PET-MAD-S 1.6 (machine-learned potential) run on Bi2CdPb (space group P-4m2) (remark: doubtful: it relaxed to a cell whose proportions differ from the given one's by over 8%) finished: lowest Γ-point phonon frequency excluding acoustic modes (imaginary reported as negative) = 17.77 cm-1
DFT-PBE run on TaNbO5 (space group P21/m), +1.5% biaxial strain in the (001) plane finished: a-axis length = 3.930 Å, lattice constant b = 7.870 Å, c-axis length = 6.800 Å, density = 5.833 g/cc, ⟨dNN⟩ = 1.951 Å, shortest Nb nearest-neighbour distance = 1.879 Å
DFT-PBE run on Sc2PbS4 (space group Pnma) finished: a-axis length = 11.79 Å, lattice constant b = 3.781 Å, c-axis length = 13.76 Å, density = 4.606 g/cc, ⟨dNN⟩ = 2.644 Å; vs measured: a = 11.659, b = 3.753, c = 13.693 Å (diffraction, on the paper's own axes); Sc2PbS4 (orthorhombic): density = 4.711 g/cm³ (X-ray density)
PET-OMAD-S (machine-learned potential) run on ordered W0.6Mo0.4 (space group Fmmm), (100) in-plane biaxial strain of -2.4% finished: mean atomic volume = 15 A^3/atom
DFT (LDA) run on ReMoO6 (space group P4/mmm), +1% biaxial strain in the (001) plane (remark: doubtful) finished: shortest Re nearest-neighbour distance = 1.865 Å, maximum first-shell bond length around rhenium = 1.867 Å
MACE-MPA-0 (machine-learned potential) run on ordered Sn0.25Ge0.25Si0.5O2 (space group Pmmm), under uniaxial strain of +0.5% in the [010] direction finished: mean atomic volume = 10 A^3/atom
GLLB-SC run on NaNbO3 (space group R3m), applied [1-100]–[11-20] shear of +6.75% (remark: doubtful: the cells may differ in a second way, such as a distortion that only some of them made, so their differences needn't come from the stated change) finished: reciprocal of the direction-averaged inverse hole effective mass = 1.949 mₑ
GW (G₀W₀@PBE) run on ordered In0.5Al0.5N (space group P-4m2) finished: calculated Eg (direct) = 2.031 eV; vs measured: In0.5Al0.5N (alloy, wurtzite, P63mc): optical gap = 2.56 eV (film, sputtered on sapphire, degenerate n-type 10^20-10^21 cm-3, Burstein-Moss shifted)
SCAN run on BiO6RuSc2 (space group R3), P = 5 GPa finished: calculated energy gap = 0.0 eV
DFT-HSE06 run on O2Ti (space group P4_2/nmc) finished: calculated Eg (direct) = 4.058 eV; vs measured: O2Ti (anatase, I41/amd): smallest direct gap = 3.98 eV (experiment quoted from earlier work)
DFT-PBE run on ordered NbAs0.125P0.875 (space group C2) finished: heat of formation = -1.0 eV per atom
DFT-r2SCAN run on Fe2Sn (space group Cmmm) (remark: doubtful: it includes the strain energy of another functional's geometry) finished: heat of formation = 0.5 eV per atom
PET-OMat-S (machine-learned potential) run on MnFeNi6 (space group P4/mmm), +2.4% biaxial strain in the (110) plane finished: strain energy per atom = 14.03 meV per atom, mean in-plane stress (negative in compression) = 8.143 GPa
GFN1-xTB (tight binding) run on ordered W0.5Mo0.5SSe (space group P-6m2) (remark: doubtful: it relaxed to a cell whose proportions differ from the given one's by over 8%) finished: mean atomic volume = 18 A^3/atom
DFT-PBEsol run on Au2Th (space group P6/mmm), P = 3 GPa finished: density of states within about 0.2 eV of the Fermi energy = 0.593 states/eV per atom, ⟨vF⟩ = 5.029 10⁵ m/s
DFT-PBEsol run on AgAuPdSn (space group P3m1), at the lattice parameters of AuCuPdSn (remark: doubtful) finished: ⟨vF⟩ = 7.646 10⁵ m/s
DFT-PBE run on Ag (remark: doubtful) finished: second-order elastic constant C11 = 112.5 GPa, second-order elastic constant C12 = 82.60 GPa, Poisson's ratio (Hill) = 0.364, polycrystalline longitudinal sound velocity = 3.595 km s⁻¹; vs measured: C11 = 122.2 GPa (single crystal), C12 = 93.7 GPa (single crystal, 298 K), Poisson's ratio = 0.38 (298 K), longitudinal speed of sound = 3.65 km/s (isotropic)
DFT-r2SCAN run on NbTaC2 (space group P4/mmm) finished: mean atomic volume = 11 A^3/atom
DFT-PBE run on FeSi-type RuSi finished: mean atomic volume = 13 A^3/atom
MACE-MPA-0 (machine-learned potential) run on Ag7As4Mn (space group P-42m) finished: heat of formation = 0.1 eV per atom
DFT-PBEsol run on S2SeSn3 (space group P-3m1) finished: lowest Γ-point phonon frequency excluding acoustic modes (imaginary reported as negative) = 41.07 cm-1
DFT-PBEsol run on GeHfIn2O7 (space group Cm), (001) in-plane biaxial strain of +1.5% (remark: doubtful) finished: reciprocal of the direction-averaged inverse hole effective mass = 2.148 mₑ
revPBE run on O4SiTi (space group Cmmm) finished: calculated energy gap = 1.2 eV
DFT-PBEsol run on C4RuSc3 (space group Immm), -3% (001) biaxial strain, out-of-plane dimension fixed (remark: doubtful) finished: strain energy per atom = 33.30 meV per atom
DFT (LDA) run on Ga2PSb (space group P-4m2), +1.5% biaxial strain in the (001) plane (remark: without LO-TO splitting) finished: ω_max(Γ) = 329 cm-1
r2SCAN+rVV10 run on Pd (space group Fm-3m) (remark: doubtful: the average over energy may be far from the value at the Fermi level itself, and can even change the other way) finished: density of states within about 0.4 eV of the Fermi energy = 1.614 states/eV per atom
DFT-r2SCAN run on CoF4Li (space group P2_1/c), under uniaxial strain of -1% in the [100] direction (remark: not the ground state) finished: total magnetic moment per atom = 0.7 μ_B/atom
DFT-r2SCAN run on BrMn2P (space group P3m1) (remark: doubtful: it includes the strain energy of another functional's geometry) finished: heat of formation = -0.5 eV per atom
DFT-PBE run on Pb3ZrTi2O9 (space group Cmm2) finished: mean atomic volume = 14 A^3/atom
HSE06@PBE run on InGa2AlO6 (space group R3), -0.75% biaxial strain in the (0001) plane finished: calculated energy gap = 4.1 eV
PET-OMat-S (machine-learned potential) run on ordered Ge1.5Si1.5N4 (space group P-6), ε = +3% along [1-100], all other strain components zero finished: strain energy per atom = 10.48 meV per atom, uniaxial stress (+ tensile, − compressive) = 9.617 GPa
DFT-PBEsol run on ordered Ta0.4Nb0.6As (space group C2/m), P = 6 GPa finished: density of states within about 0.2 eV of the Fermi energy = 0.588 states/eV per atom